[DFT (PBEsol)] B2NP (space group P3m1), at 3 GPa: mean atomic volume = 8.6 A^3/atom
[DFT (PBEsol)] Ni2RuGa3 (space group P-3m1, #164): mean atomic volume = 12.5 A^3/atom
[DFT (PBEsol)] 2H-carborundum: mean atomic volume = 10.3 A^3/atom; vs experimental value: volume 10.34 Å³/atom (diffraction)
[DFT-LDA] zinc blende aluminium arsenide (space group F-43m, #216): mean atomic volume = 22.4 A^3/atom; vs experimental value: volume 22.67 Å³/atom (diffraction)
[DFT (r2SCAN)] TaMo2Pt (space group P4_2/mmc, #131): mean atomic volume = 16.1 A^3/atom
[DFT (r2SCAN)] WC-type tantalum(IV) carbide (space group P-6m2, #187): mean atomic volume = 11.5 A^3/atom; vs experimental value: TaC (Fm-3m): volume 11.04 Å³/atom (diffraction)
[DFT-LDA] marcasite-type osmium diphosphide: mean atomic volume = 14.4 A^3/atom; vs experimental value: volume 14.64 Å³/atom (diffraction)
[rev-vdW-DF2] CdCl2-type cadmium dibromide, under biaxial strain of -1.2% in the (0001) plane: mean atomic volume = 28.7 A^3/atom
[DFT (r2SCAN)] Cs2NaBiCl6 (space group Fm-3m): mean atomic volume = 32.0 A^3/atom; vs experimental value: volume 31.87 Å³/atom (298 K, diffraction)
[DFT (PBEsol)] HfZrBSi (space group P4/mmm, #123): mean atomic volume = 16.5 A^3/atom
[PET-OMat-S+D3(BJ) (machine-learned potential)] tetragonal BaO2 (space group I4/mmm), at 2.5 GPa: mean atomic volume = 16.3 A^3/atom; vs experimental value: BaO2 (I4/mmm) at ambient pressure: volume 16.52 Å³/atom (diffraction)
[DFT (PBEsol)] TaMoN2 (space group P-6m2, #187): mean atomic volume = 10.3 A^3/atom
[DFT (PBEsol)] SrSb (space group P-62m, #189): mean atomic volume = 36.0 A^3/atom
[DFT (PBE)] TiHfCN (space group P3m1, #156): mean atomic volume = 11.1 A^3/atom
[DFT (r2SCAN)] palladium (space group Fm-3m, #225): mean atomic volume = 15.1 A^3/atom; vs experimental value: volume 14.71 Å³/atom (diffraction)
[DFT (PBEsol)] NbRuNiAl (space group P4mm, #99): mean atomic volume = 13.7 A^3/atom